{"formula": "Ta5NbC6", "sg": "P2/m, no. 10", "xc": "PET-OMat-S (machine-learned potential)", "compression modulus [GPa]": 312}
{"formula": "Sb4S3SeTe2", "case": "tin at the antimony position (site 3 of 4) in a sheet, 1 of 16 replaced", "xc": "PBE", "largest on-site spin moment [Bohr magnetons]": 0.137}
{"formula": "SnGe2N4", "sg": "Pm, no. 6", "case": "neutral germanium antisite on the tin site (site 2 of 2), supercell size: 28 atoms", "xc": "HSE06@PBE", "computed widest band gap in the vicinity of the Fermi level [eV]": 2.222, "computed energy separation between the highest filled and lowest empty states [eV]": 2.222}
{"formula": "Pt4S3Se3Te2", "sg": "Pm, no. 6", "xc": "revPBE", "remark": "doubtful: it includes the strain energy of another functional's geometry", "formation energy [eV per atom]": -0.2}
{"formula": "Hf2NbMo3N6", "sg": "P-62m, no. 189", "xc": "revPBE", "remark": "doubtful: it includes the strain energy of another functional's geometry", "formation energy [eV per atom]": -0.7}
{"formula": "YLuCl6", "sg": "C2", "xc": "PBE+D3(BJ)", "average spacing between adjacent layers [Å]": 5.969}
{"formula": "YAl3O6", "sg": "R3, no. 146", "case": "neutral vacant yttrium site, vs. pure elements, 40 atoms/cell", "xc": "optB86b-vdW", "remark": "doubtful: it includes the strain energy of another functional's geometry", "E_f [eV]": 12.6}
{"formula": "(110) CoPt2Ni surface", "sg": "Pmmm, no. 47", "case": "4.3-Å-thick slab", "xc": "PBEsol", "magnetic moment per atom [μ_B/atom]": 0.9}
{"formula": "CsCl-type ScAg", "expt.": "a = 3.412 Å (experimental lattice constant quoted from earlier work)", "xc": "PBE", "lattice parameter a [Å]": 3.439, "mass density [g/cm³]": 6.240, "⟨dNN⟩ [Å]": 2.978, "average nearest-neighbor distance around Sc (CN = 8) [Å]": 2.978}
{"formula": "1T-HfS2", "case": "atomically thin sheet, 3-layer slab", "xc": "PBE+D3(BJ)", "ionization potential (IP) [eV]": 6.3}
{"formula": "GaVGe2", "sg": "P3m1, no. 156", "xc": "PBEsol", "remark": "without LO-TO splitting", "top zone-centre optical mode [cm-1]": 300}
{"formula": "(001) In2Ga surface", "sg": "I4/mmm, no. 139", "case": "12.6-Å-thick slab", "xc": "PET-OMAD-S (machine-learned potential)", "surface energy per unit area [J m-2]": 0.4}